{"formula": "ordered ZrSe0.5Te1.5", "sg": "P3m1", "case": "at the lattice parameters of Mo2SeTe3", "xc": "PBE", "D(E) averaged from about 0.4 eV below to about 0.4 eV above EF [states/eV per atom]": 0.868}
{"formula": "Hg2PI", "sg": "P3m1", "xc": "PBEsol", "density [g/cc]": 8.520, "mean nearest-neighbor separation [angstrom]": 2.725, "a-axis lattice constant [angstrom]": 4.079, "unit-cell edge length c [angstrom]": 7.561, "mean bond length between the P site and its 6 nearest neighbours [angstrom]": 2.694}
{"formula": "high quartz (silica)", "case": "-2.4% equibiaxial strain in (0001)", "xc": "PBE", "calculated direct band gap [eV]": 5.795, "experiment": "unstrained SiO2 (P42/mnm): optical gap = 8.75 eV (single crystal, 290 K, optical absorption threshold)"}
{"formula": "Zn4CdSSe4", "sg": "R3m", "case": "-0.75% axial strain in the [0001] direction", "xc": "PBE", "average volume per atom [A^3/atom]": 24}
{"formula": "GaAlSc2O6", "sg": "R3", "case": "+1.2% equibiaxial strain in (0001)", "xc": "PBEsol", "E(ε) − E(0) [meV atom⁻¹]": 3.627, "direction-averaged in-plane stress σip (positive for tension) [GPa]": 5.068}
{"formula": "ordered Pt2Ge0.5Si0.5", "sg": "P-6m2", "xc": "PBE", "average volume per atom [A^3/atom]": 16}
{"formula": "ZnNaP", "sg": "P4/nmm", "xc": "PBEsol", "average volume per atom [A^3/atom]": 18}
{"formula": "silicon (Si)", "sg": "C2/m", "case": "+3.6% axial strain in the [100] direction", "xc": "GFN1-xTB (tight binding)", "minimum optical phonon frequency ω_min at the Γ point (imaginary modes negative) [1/cm]": 90.69}
{"formula": "8H-SiC", "sg": "P63mc", "case": "+1.6% uniaxial strain along [1-100]", "xc": "PBE", "a-axis lattice constant [angstrom]": 3.130, "unit-cell edge length c [angstrom]": 20.22, "density [g/cc]": 3.135, "mean nearest-neighbor separation [angstrom]": 1.899, "min. C–1NN distance [angstrom]": 1.899, "longest center-to-vertex distance in the C coordination polyhedron [angstrom]": 1.914, "experiment": "unstrained SiC (8H1 (ccch stacking), P63mc): a = 3.079, c = 20.147 Å; unstrained SiC (phase not stated): density = 3.22 g/cm³ (whisker)"}
{"formula": "TlGd2Si3", "sg": "Fddd", "xc": "PBE+U", "maximum site-projected spin moment [μ_B]": 6.940}
{"formula": "La2ScAlO6", "sg": "I4/m", "case": "+1.5% biaxial strain in the (100) plane, other dimensions held", "xc": "PBEsol", "calculated band-gap energy [eV]": 3.4}
{"formula": "Re4As6S3", "sg": "R3m", "case": "-2% uniaxial strain along [11-20]", "xc": "PBEsol", "E(ε) − E(0) [meV atom⁻¹]": 3.988, "σ (uniaxial, tension positive) [GPa]": -3.375}